DFT results

r2SCAN on r2SCAN+rVV10 geometries run on fluorinated α-Al2O3(0001) surface with 15.3 bridging F atoms per nm², reacted NH (turned into FHN (with F from the slab, on Al)), adsorbed at an areal density of 0.73/nm² (remark: other products may be lower) finished: adsorbate-induced vacuum level shift relative to the adsorbate-free surface = 0.05 eV
scalar-relativistic PBE0 run on an isolated pair of neutral H and Ar atoms, lowest electronic state found, relative to the separate atoms (remark: not checked against measurements) finished: interaction potential at an internuclear distance of 0.05 Å = 3727.0 eV, interaction potential at an internuclear distance of 0.07 Å = 2390.8 eV, interaction potential at an internuclear distance of 0.1 Å = 1433.3 eV, interaction potential at an internuclear distance of 0.125 Å = 1013.9 eV, interaction potential at an internuclear distance of 0.15 Å = 753.6 eV, interaction potential at an internuclear distance of 0.2 Å = 463.1 eV
HSE06 (partly with r2SCAN force constants) + T-matrix and Boltzmann transport run on zinc-blende AlAs (space group F-43m), Ge on As's site, charge -1, no free-carrier scattering, 1e20 defects/cm³ (remark: the same calculation in r2SCAN missed its lab check on dopants that give free carriers; the defect's scattering is probably a little low; the change in the bonds probably reaches beyond the atoms calculated) finished: average phonon-defect relaxation rate 1/τ at 0.5 THz, force-constant change only = 0.0014 ns⁻¹, average phonon-defect relaxation rate 1/τ at 1 THz, force-constant change only = 0.025 ns⁻¹, average phonon-defect relaxation rate 1/τ at 1.5 THz, force-constant change only = 0.15 ns⁻¹, average phonon-defect relaxation rate 1/τ at 2 THz, force-constant change only = 0.79 ns⁻¹, average phonon-defect relaxation rate 1/τ at 3 THz, force-constant change only = 20 ns⁻¹, average phonon-defect relaxation rate 1/τ at 4 THz, force-constant change only = 14 ns⁻¹
r2SCAN+rVV10//rev-vdW-DF2 run on reaction Co(iPr-amd)2* + H* → Co(iPr-amd)* + HiPr-amd* on Al/Co-terminated CoAl(110), HiPr-amd: N,N'-diisopropylacetamidine, iPr-amd: N,N'-diisopropylacetamidinate (remark: this method puts whole depositions too far uphill; the energy of spin polarization is rev-vdW-DF2's; the program warned about an electronic state; the slab's lower magnetic state isn't used) finished: ΔE of reaction with adsorbates at infinite separation = -0.82 eV
HSE06 on r2SCAN+rVV10 geometries run on unsupported 6-cation-layer (001) slab cleaved from ferroelectric o-ZrO2 (Pca21), polar axis ∥ c, 1×2 cell (53 Å²), OH⁻ adsorption on the (+) face and H⁺ adsorption on the (−) face, 3 each per cell (remark: this method missed its lab check; sensitive to the arrangement of H; the k-mesh can miss a band edge) finished: ionisation energy from the bulk band edge (polarisation's positive face) = 8.01 eV, bulk-referenced IP on the negative side of the polarization = 7.44 eV
scalar-relativistic PBE0 run on an isolated pair of neutral Zn and Hg atoms, lowest electronic state found, relative to the separate atoms (remark: not checked against measurements) finished: interaction potential at an internuclear distance of 0.8 Å = 503.8 eV, interaction potential at an internuclear distance of 0.9 Å = 312.0 eV, interaction potential at an internuclear distance of 1 Å = 198.6 eV, interaction potential at an internuclear distance of 1.1 Å = 128.2 eV, interaction potential at an internuclear distance of 1.2 Å = 82.58 eV, interaction potential at an internuclear distance of 1.3 Å = 53.59 eV
HSE06 hybrid DFT run on 4H-SiC (space group P63mc), O-O pair (O_C–O_C), global-minimum configuration found for each charge state (remark: not checked against measurements) finished: Fermi level above E_V at which the stable charge state changes between +2 and 0, for a hydrostatic volume change of -1.5% = 2.374 eV, Fermi level above E_V at which the stable charge state changes between +2 and 0, for a hydrostatic volume change of +1.5% = 2.337 eV, thermodynamic transition level ε(+2/0) relative to the valence band maximum under -2% biaxial strain in the (001) plane = 2.262 eV, thermodynamic transition level ε(+2/0) relative to the valence band maximum under +2% biaxial strain in the (001) plane = 2.275 eV, thermodynamic transition level (+2/0) relative to the valence band maximum, uniaxial stress along [100] giving -1% strain, energetically preferred orientation = 2.303 eV, thermodynamic transition level (+2/0) relative to the valence band maximum, uniaxial stress along [100] giving +1% strain, energetically preferred orientation = 2.344 eV
harmonic transition-state theory on optB88-vdW//rev-vdW-DF2 run on decomposition of adsorbed Al(CH2CHCH2)(C2H5) to adsorbed Al(CH2CHCH2) and adsorbed C2H5 on Al/Ir-terminated IrAl(110) (remark: the same calculation in rev-vdW-DF2 missed its lab check on barriers) finished: base-10 logarithm of the forward reaction rate constant in s⁻¹ at 200 °C = 2.7, base-10 logarithm of the forward reaction rate constant in s⁻¹ at 300 °C = 4.3, base-10 logarithm of the forward reaction rate constant in s⁻¹ at 400 °C = 5.5, log10(k_rev/s⁻¹) at 300 °C, per site at unit coverages = 8.1
ωB97M-V//ωB97X-D3(BJ) run on gas-phase reaction Ru(EtCp)(dmpd) + Si(NH2)4 → Ru(NHSi(NH2)3)(dmpd) + EtCpH, second reactant: a molecular model of an amino group; surface modeled: silicon nitride; EtCpH: 1-ethylcyclopentadiene, dmpd: 2,4-dimethylpentadienyl (remark: not checked against measurements; the new group bends back onto the metal, which a surface may not allow) finished: ΔH_r(T = 298 K) = 167.0 kJ mol⁻¹, ΔG_rxn (100 °C, 1 bar) = 156.8 kJ mol⁻¹, ΔG_rxn (200 °C, 1 bar) = 154.8 kJ mol⁻¹, ΔG_rxn (300 °C, 1 bar) = 153.1 kJ mol⁻¹, ΔG_rxn (400 °C, 1 bar) = 151.6 kJ mol⁻¹
one-shot HSE06 on r2SCAN+rVV10 orbitals and geometries run on freestanding anatase (I41/amd) TiO2 (001) slab with 6 cation layers, 2×2 in-plane cell, uptake of 3 NH3 per face per 57 Å² (remark: not checked against measurements; these methods wrongly put other TiO2 phases below rutile) finished: energy relative to bulk rutile (P42/mnm) and isolated NH3 at 0 K = 47.5 meV per cation, ΔE_bulk of the parent crystal vs. rutile (P42/mnm) = -90.5 meV per cation
r2SCAN meta-GGA run on polar orthorhombic (Pca21) HfO2 with W on 6.25% of the cation sites and compensating vacancies on 3.12% of the cation sites, stress-free, one quasi-random Hf29W2O64 cell (remark: not checked against measurements) finished: Hill bulk modulus, B_H = 168 GPa, G_VRH = 101 GPa
scalar-relativistic PBE0 run on K–Ni pair (neutral atoms, isolated), lowest-lying state found, measured from the free-atom dissociation limit (remark: not checked against measurements) finished: interaction potential at an internuclear distance of 0.2 Å = 9991.8 eV, interaction potential at an internuclear distance of 0.25 Å = 6191.0 eV, interaction potential at an internuclear distance of 0.3 Å = 3978.5 eV, interaction potential at an internuclear distance of 0.35 Å = 2667.3 eV, interaction potential at an internuclear distance of 0.4 Å = 1868.5 eV, interaction potential at an internuclear distance of 0.45 Å = 1361.2 eV
r2SCAN meta-GGA run on beta-Si3N4, Hg-on-Si substitution (Hg_Si), μ_tot(q = 0) = 2 μB, μ_tot(q = -1) = 1 μB finished: generalised configuration coordinate offset ΔQ between the 0 and -1 charge states = 1.29 amu^½ Å, largest shift in atomic position between the relaxed 0 and -1 charge states = 0.10 Å
ωB97M-V//ωB97X-D3(BJ) run on the gas-phase ion-pair formation e⁻ + ZrCp(NH2)2 → Zr(NH2)2⁺ + Cp⁻ + e⁻ (remark: not checked against measurements) finished: E_th (thermochemical, 0 K) = 8.80 eV
r2SCAN+rVV10 run on pristine Pt(111), reaction Hf(NMe2)4 → Hf(NMe2)3* + NMe2* (Hf(NMe2)4 = tetrakis(dimethylamido)hafnium) at a full inhibitor layer of butanethiol (bound by BuSH → C4H9S* + ½ H2; 5.4 per nm²), less one molecule per cell,, 1.67 nm² surface unit cell (remark: not checked against measurements; a surface atom is drawn up, over an unknown barrier; an unconfirmed saddle; the inhibitors move aside, over an unknown barrier) finished: E_TS relative to the separated reactants = 1.81 eV, activation energy E_a referenced to the adsorbed state = 2.56 eV, change in transition-state energy due to the inhibitor (inhibited − uninhibited, most favorable site on each) = 5.19 eV
PBEsol ΔSCF on HSE06 geometries run on HfSiO4 layer on the (001) surface of silicon, Si atom (bonded to 1 O at 1.62 Å and 3 Si at 2.38 to 2.45 Å; 0.4 Å into the Si from the interface) in a stack (remark: atoms' shifts narrowly missed their lab check; one small model of the interface; the frozen core made Si's shifts 12% too large in test molecules) finished: silicon 2p binding energy minus its average over the interior of the Si layer = 0.73 eV, Si 2p binding-energy shift in the initial-state approximation, referenced to the mean line inside the silicon = 0.47 eV, ΔBE(Si 2p) from final-state screening (vs. silicon interior average) = 0.26 eV
HSE06 hybrid DFT run on ceria (CeO2), Mo-on-Ce substitution (Mo_Ce) finished: shortest Mo–O bond length, q = +2 = 1.78 Å, displacement of Mo from the lattice site in charge state +2 = 0.01 Å, shortest Mo–O bond length, q = +1 = 1.78 Å, displacement of Mo from the lattice site in charge state +1 = 0.03 Å, shortest Mo–O bond length, q = 0 = 2.11 Å, displacement of Mo from the lattice site in charge state 0 = 0.09 Å
r2SCAN+rVV10 run on Co2 cluster on Al(111), lowest-lying isomer found, unreacted with the support (remark: this method missed its lab check) finished: binding energy per atom relative to isolated adatoms (positive = bound) = 0.32 eV, energy to remove one atom from the cluster as an isolated adatom = 0.65 eV, cluster binding energy per atom with respect to atoms in vacuum (> 0 if bound) = 3.49 eV
HSE06 on r2SCAN geometries run on InGaZnO4 (amorphous, low density, 5.53 g/cm³), Zn atom (bonded to 4 O; 4.00 Å from the defect) at an O vacancy holding one H (charge +1; as H on metal; the missing O was bonded to 1 In, 1 Ga and 1 Zn; nearest metals Ga at 1.7 Å, Zn at 2.0 Å, In at 2.3 Å, Ga at 2.8 Å and Ga at 3.3 Å) (remark: such values missed their lab check; a learned potential made the glass; includes a lasting rearrangement of the glass) finished: zinc-67 quadrupolar coupling C_Q = 40.4 MHz
DFT (PBEsol) run on L12 Al3Lu finished: lattice parameter a = 4.1444 Å; vs measured: a = 4.187 Å (powder)
rev-vdW-DF2 run on reaction Co(Me-amd)2* + H* → Co(Me-amd)* + HMe-amd* on Si-terminated CoSi2(111), HMe-amd: N,N'-dimethylacetamidine, Me-amd: N,N'-dimethylacetamidinate (remark: this method puts whole depositions too far uphill) finished: ΔE of reaction with adsorbates at infinite separation = -0.71 eV
rev-vdW-DF2 on r2SCAN+rVV10 geometries run on a-SiCN:H with 21 at.% H (modeled as Si46N32C26H28), one N2 molecule, bottleneck in one amorphous cell, ringed by 11 Si, 5 C and 6 N atoms, centred 1.77 Å from the closest atom of the unperturbed matrix, shortest contact d(N–H) = 2.08 Å (remark: not checked against measurements; the glass is a bond-switching model; for the intact gas, which may also react with the glass; the top is approximate, as no saddle converged) finished: E_a for permeation (highest transition state on the easiest route through the glass vs. the free gas) = 0.73 eV
scalar-relativistic r2SCAN run on Ne–La pair (neutral atoms, isolated), μ < 0 if La is δ−, lowest-energy electronic solution found finished: dipole moment μ at an interatomic distance of 1.1 Å = 0.98 D, dipole moment μ at an interatomic distance of 1.2 Å = 0.06 D, dipole moment μ at an interatomic distance of 1.3 Å = -0.58 D, dipole moment μ at an interatomic distance of 1.4 Å = -0.97 D, dipole moment μ at an interatomic distance of 1.5 Å = -1.16 D, dipole moment μ at an interatomic distance of 1.6 Å = -1.22 D
BEEF-vdW on rev-vdW-DF2 geometries run on clean silver (111) surface, ordered monolayer of the thiol C11H24S (R-SH → RS* + ½ H2, R = undecyl), 3.97 molecules/nm², 2 per cell (remark: not checked against measurements) finished: substrate work function before coating = 4.67 eV
CCSD(T)//ωB97X-D3(BJ) run on gaseous Ru(C2H4)(CO), name: carbonyl(ethylene)ruthenium (remark: not checked against measurements; a ground state's spin is unsure) finished: IE_v = 7.20 eV, adiabatic IE = 7.12 eV, vertical electron affinity (VEA) = 0.70 eV, adiabatic electron affinity = 1.17 eV
r2SCAN meta-GGA run on c-Si, Au-F pair (Au_Si–F_i), charge +1, Cs but nearly C3v symmetry, local vibrational mode: the only one found about its light atoms, mainly a stretch of Si-F (remark: further local modes may be missing) finished: harmonic vibrational wavenumber = 815 cm^-1, vibrational wavenumber in the harmonic approximation using a cell with 64 sites and a single k point = 814 cm^-1, harmonic LVM frequency ω with one ³⁰Si instead of ²⁸Si at a distance of 1.62 Å from the defect F atom = 805 cm^-1
r2SCAN meta-GGA run on TiAl3 (space group I4/mmm), dissolved Sn, rich limits set by the pure elements or spontaneous vacancies, ignoring other compounds (remark: this method missed its lab check; this route is in doubt) finished: Q (V_Al mechanism, equilibrium, Ti-rich, from the most stable site) = 2.71 eV, Q (V_Al mechanism, equilibrium, Al-rich, from the most stable site) = 3.29 eV
ωB97X-D3(BJ) run on the gas-phase ligand exchange MoF6 + SiH2Cl2 → MoClF5 + SiH2ClF finished: Mo–Cl internuclear separation for the new bond in the first-listed product = 2.24 Å, Mayer's bond order for the new molybdenum-chlorine bond in the first-listed product = 1.19, Hirshfeld charge of Mo in the first product = 1.06 e, Si-F bond length in the second product (bond formed by the reaction) = 1.59 Å, Mayer bond order of the second product's new silicon–fluorine bond = 1.11, Hirshfeld (stockholder) charge on the second product's Si atom = 0.44 e
DD-r2SCAN run on monoclinic HfO2 (space group P21/c), Os-on-Hf substitution (Os_Hf), μ_tot(q = 0) = 2 μB, μ_tot(q = -1) = 1 μB (remark: the carrier changes its orbital on the way; such barriers missed their lab check, and real ones can be far lower) finished: classical thermal barrier for electron capture from the 1D configuration-coordinate model, starting charge state 0 = 0.89 eV, Marcus barrier for conduction-band electron capture by the 0 charge state = 0.82 eV
RPBE run on Ag at the Cu(111)/bcc Ta(110) coincidence interface, solute coverage 1 atom per 0.78 nm², 14:10 coincidence cell, 10.2° rotation, Ta strained 3.1% and -2.7% (remark: not checked against measurements; an idealized interface, with no sites tried inside the Ta) finished: impurity segregation energy from substitutional solution in bulk copper, energetically most favourable site (negative if bound) = -0.23 eV
HSE06 on r2SCAN geometries run on amorphous In-Ga-Zn oxide (In:Ga:Zn = 3:1:1), In atom (neighbours O at 2.06, 2.09, 2.11, 2.13 and 2.16 Å; nearest metal In at 3.20 Å; 2.17 Å from the defect) at an O vacancy (charge +1; the missing O was bonded to 2 In, 1 Ga and 1 Zn; nearest metals Ga at 1.6 Å, In at 2.2 Å, In at 2.3 Å, Zn at 2.6 Å and Ga at 3.2 Å) (remark: a learned potential made the glass; the structure isn't a minimum in HSE06; it may ionize in a larger cell; this form is never the stable one in HSE06) finished: s contribution to the local spin moment in the PAW sphere = 0.004 electrons, p-orbital spin population in the atom's PAW sphere = 0.001 electrons, d-projected spin population within the atomic PAW sphere = 0.002 electrons
DFT-LDA run on sphalerite-type Al0.75Sc0.25N with Ga occupying 33.3% of the cation sublattice, zero pressure, one Al20Ga16Sc12N48 SQS (remark: not checked against measurements) finished: energy relative to the wurtzite phase = 72.4 meV per formula unit